Calculated properties

compound, symmetry, case, lab value, functional, remark, result
Ti5C2N3, Immm, -1.5% biaxial strain in the (001) plane, -, r2SCAN meta-GGA, -, lattice constant a 2.974 Å; lattice constant b 4.204 Å; lattice constant c 15.23 Å; density 5.326 g/cm³; mean distance to the nearest neighbour 2.102 Å; shortest distance from Ti to its first shell of neighbours 2.102 Å
wolframite-type gallium orthotantalate, -, (010) plane strained biaxially by +1%, "GaTaO4 (P2/c): a = 4.592, b = 5.569, c = 4.965 Å (powder, Rietveld refinement, on the paper's own axes)", HSE06 hybrid DFT, -, lattice constant a 4.642 Å; lattice constant b 5.522 Å; lattice constant c 5.013 Å; density 8.132 g/cm³; mean distance to the nearest neighbour 1.935 Å; shortest distance from O to its first shell of neighbours 1.902 Å
Sn3Si3N8, C2, +1% uniaxial strain along [001], -, HSE06 hybrid DFT, -, lattice constant a 9.713 Å; lattice constant b 6.993 Å; lattice constant c 6.821 Å; density 5.454 g/cm³; mean distance to the nearest neighbour 1.796 Å; shortest distance from Si to its first shell of neighbours 1.703 Å
ZnNbVO6, Cm, -2% uniaxial strain along [100], -, HSE06 hybrid DFT, -, lattice constant a 9.350 Å; lattice constant b 3.665 Å; lattice constant c 6.585 Å; density 4.831 g/cm³; mean distance to the nearest neighbour 1.792 Å; shortest distance from O to its first shell of neighbours 1.610 Å
Cs₂SeS₂, Cmc2₁, [001] axis strained uniaxially by -1%, -, HSE06 hybrid DFT, -, lattice constant a 7.899 Å; lattice constant b 11.19 Å; lattice constant c 8.250 Å; density 3.725 g/cm³; mean distance to the nearest neighbour 2.746 Å; shortest distance from S to its first shell of neighbours 2.214 Å
molybdenum oxide dibromide, C2/m, (100) plane strained biaxially by +1.2%, -, r2SCAN+rVV10, -, lattice constant a 13.73 Å; lattice constant b 3.811 Å; lattice constant c 6.903 Å; density 5.190 g/cm³; mean distance to the nearest neighbour 2.247 Å; shortest distance from O to its first shell of neighbours 1.906 Å
C₄OS₅, Pc, 2 GPa, "C4OS5 (Pc): a = 3.964, b = 11.021 Å (single crystal, 294 K, single-crystal X-ray diffraction, on the paper's own axes)", HSE06+D3, -, lattice constant a 3.808 Å; lattice constant b 10.43 Å; lattice constant c 8.595 Å; density 2.244 g/cm³; mean distance to the nearest neighbour 1.525 Å; shortest distance from C to its first shell of neighbours 1.209 Å
Rb4CsH5, R-3m, -, -, r2SCAN meta-GGA, -, lattice constant a 4.293 Å; lattice constant c 52.78 Å; density 2.838 g/cm³; mean distance to the nearest neighbour 3.026 Å
mercury(II) telluride, P6₃/mmc, -, -, DFT (PBEsol), "doubtful: the k-mesh, or the interpolation on it, may be too coarse", lattice constant a 4.849 Å; lattice constant c 6.603 Å; mean distance to the nearest neighbour 2.800 Å; shortest distance from Te to its first shell of neighbours 2.800 Å; longest distance from Te to its first shell of neighbours 2.800 Å
C₁₄H₁₀N₄O₄, P-1, -, "a = 3.684, b = 7.582, c = 12.451 Å (single crystal, 298 K, single-crystal X-ray diffraction, on the paper's own axes)", r2SCAN+D3(BJ), -, lattice constant a 3.638 Å; lattice constant b 7.565 Å; lattice constant c 12.14 Å; density 1.529 g/cm³; mean distance to the nearest neighbour 1.139 Å
Bi2O2Te, I4/mmm, -, "a = 3.98, c = 12.7 Å (tetragonal layered)", HSE06 hybrid DFT, -, lattice constant a 3.971 Å; lattice constant c 12.71 Å; density 9.569 g/cm³; mean distance to the nearest neighbour 2.550 Å; shortest distance from Te to its first shell of neighbours 3.422 Å; longest distance from Te to its first shell of neighbours 4.400 Å
yttrium tungsten oxide Y₆WO₁₂, R-3, [0001] axis strained uniaxially by +1%, "unstrained Y6WO12 (Fm-3m): density = 6000 kg/m³; unstrained Y6WO12 (R-3): a = 9.751, c = 9.309 Å (diffraction)", HSE06 hybrid DFT, -, lattice constant a 9.717 Å; lattice constant c 9.400 Å; density 5.893 g/cm³; mean distance to the nearest neighbour 2.088 Å; shortest distance from Y to its first shell of neighbours 2.179 Å; longest distance from Y to its first shell of neighbours 2.687 Å
Ta-V-Fe compound Ta₂VFe₃, R-3m, -, -, DFT (PBEsol), -, lattice constant a 4.867 Å; lattice constant c 11.31 Å; density 12.47 g/cm³; mean distance to the nearest neighbour 2.478 Å; shortest distance from V to its first shell of neighbours 2.351 Å; longest distance from V to its first shell of neighbours 2.351 Å
ZnSe, Fm-3m, at 2 GPa, "ZnSe (sphalerite, F-43m) at ambient pressure: density = 5.28 g/cm³", r2SCAN meta-GGA, -, lattice constant a 5.275 Å; density 6.533 g/cm³; mean distance to the nearest neighbour 2.637 Å; shortest distance from Zn to its first shell of neighbours 2.637 Å; longest distance from Zn to its first shell of neighbours 2.637 Å; change in volume -2.324 %
Ir-Cu-Al compound IrCuAl₂, Cmme, 6 GPa, "IrCuAl2 (Cmme): a = 5.065 Å (X-ray powder diffraction, on the paper's own axes)", r2SCAN meta-GGA, -, lattice constant a 5.025 Å; lattice constant b 7.978 Å; lattice constant c 5.150 Å; density 9.965 g/cm³; mean distance to the nearest neighbour 2.519 Å; shortest distance from Ir to its first shell of neighbours 2.533 Å
zirconium palladium silicide ZrPdSi, Pnma, -, "a = 6.59, b = 3.89, c = 7.57 Å (quoted from experiment, on the paper's own axes)", r2SCAN meta-GGA, -, lattice constant a 6.643 Å; lattice constant b 3.896 Å; lattice constant c 7.617 Å; density 7.606 g/cm³; mean distance to the nearest neighbour 2.577 Å; shortest distance from Pd to another atom 2.484 Å
LuScCu₂O₂Se₂, P4mm, 5 GPa, -, HSE06 hybrid DFT, -, lattice constant a 3.714 Å; lattice constant c 8.554 Å; density 7.556 g/cm³; mean distance to the nearest neighbour 2.291 Å; shortest distance from Lu to its first shell of neighbours 2.185 Å; longest distance from Lu to its first shell of neighbours 2.185 Å
K₂NaGeOF₅, I4mm, (110) plane strained biaxially by +2.25%, -, HSE06 hybrid DFT, -, lattice constant a 5.856 Å; lattice constant c 8.622 Å; density 3.200 g/cm³; mean distance to the nearest neighbour 2.088 Å; shortest distance from K to its first shell of neighbours 2.924 Å; longest distance from K to its first shell of neighbours 3.067 Å
B2Al3N4P, I-4m2, -, -, r2SCAN meta-GGA, -, lattice constant a 3.019 Å; lattice constant c 21.46 Å; density 3.220 g/cm³; mean distance to the nearest neighbour 1.822 Å
CaRuPb2O6, R-3, R-3 order with 57% unlike pairs, -, r2SCAN meta-GGA, -, lattice constant a 5.936 Å; lattice constant c 13.55 Å; density 7.852 g/cm³; mean distance to the nearest neighbour 2.075 Å
In₄Ga₂P₅As, P3m1, -, -, HSE06 hybrid DFT, -, lattice constant a 4.094 Å; lattice constant c 20.15 Å; density 4.703 g/cm³; mean distance to the nearest neighbour 2.480 Å; shortest distance from Ga to its first shell of neighbours 2.365 Å; longest distance from Ga to its first shell of neighbours 2.469 Å
Ta-Ru compound TaRu, P4/mmm, [001] axis strained uniaxially by -0.75%, "unstrained TaRu (L1_0, P4/mmm): density = 14.83 g/cm³; unstrained TaRu (P4/mmm): a = 3.02, c = 3.37 Å (diffraction)", r2SCAN meta-GGA, -, lattice constant a 3.057 Å; lattice constant c 3.371 Å; density 14.87 g/cm³; mean distance to the nearest neighbour 2.741 Å; shortest distance from Ta to its first shell of neighbours 2.741 Å; longest distance from Ta to its first shell of neighbours 3.371 Å
Pb3SnSe4, C2/m, at 3 GPa, -, HSE06 hybrid DFT, -, lattice constant a 14.14 Å; lattice constant b 4.258 Å; lattice constant c 7.383 Å; density 8.014 g/cm³; mean distance to the nearest neighbour 2.990 Å; shortest distance from Pb to its first shell of neighbours 3.021 Å
gold copper oxide AuCuO, P2₁/m, (100) plane strained biaxially by +1%, -, HSE06 hybrid DFT, -, lattice constant a 4.496 Å; lattice constant b 6.480 Å; lattice constant c 6.365 Å; density 9.914 g/cm³; mean distance to the nearest neighbour 1.930 Å; shortest distance from O to its first shell of neighbours 1.863 Å